C10H10Br8N2Sn (P-1): theory against experiment

### Volume
| source | value | notes |
|---|---|---|
| r²SCAN+rVV10 | 15.9 Å³/atom | calculated |
| measured | 16.66 Å³/atom | 293 K, diffraction |